{"compound": "Ni₁₁Ge₂Te₄", "space_group": "P4mm, No. 99", "system": "at p = 8 GPa", "method": "rVV10", "electronic density of states near the Fermi level (within about 0.4 eV) [states/eV per atom]": 0.663}
{"compound": "BiScAl2O6", "space_group": "R3", "method": "r2SCAN", "remark": "doubtful: it includes the strain energy of another functional's geometry", "formation enthalpy [eV per atom]": -2.9}
{"compound": "Ca4SbI5", "space_group": "I4/mmm", "method": "PBE+D3(BJ)", "electron band mass [m_e]": 0.40}
{"compound": "Be4I5Br3", "space_group": "P1", "system": "at 0.5 GPa", "method": "r²SCAN+D3(BJ)", "electron band mass [m_e]": 0.86}
{"compound": "Y₃Sc₄InN₈ (yttrium scandium indium nitride)", "space_group": "Pm, No. 6", "method": "PBE", "distance from scandium to the closest atom in its first coordination shell [Å]": 2.218, "d_max from Sc to its first coordination shell [Å]": 2.446}
{"compound": "CdPbTe₂ (cadmium lead telluride)", "space_group": "P4/mmm, No. 123", "system": "at p = 4 GPa", "method": "PBE", "length of lattice vector a [Å]": 4.381, "cell length c [Å]": 6.181, "D_calc [g/cm³]": 8.046, "mean NN distance [Å]": 3.091, "average distance from the Te site to its 6 nearest neighbors [Å]": 3.095}
{"compound": "Sn₂Ge₅Si", "space_group": "Pm, No. 6", "system": "[100] axis strained uniaxially by +4.5%", "method": "SCAN", "elastic strain energy [meV/atom]": 15.71, "σ_uniaxial (tensile > 0) [GPa]": 4.468}
{"compound": "bcc elemental barium", "method": "PBE", "V/N [Å3/atom]": 63, "experiment": "volume 63.44 Å³/atom (300 K, diffraction)"}